DFT results

We ran the Hubbard-I limit (on PBEsol, with multiplets scaled to measurement) on BaEu2HfO6 (#12) and found that its E_CT (VB → 4f) is 3.1 eV and its Hubbard-I lanthanide valency is 3.
We ran DFT-r2SCAN on LiVSiO5 (P21/m) and found that its E_f is -2.7 eV/atom.
We ran r²SCAN+rVV10 on Rb3Bi2Br9 (P-3m1) and found that its E_f is -1.3 eV/atom.
We ran DFT-PBEsol on LiGeIrO4 (#74) and found that its E_f is -1.5 eV/atom.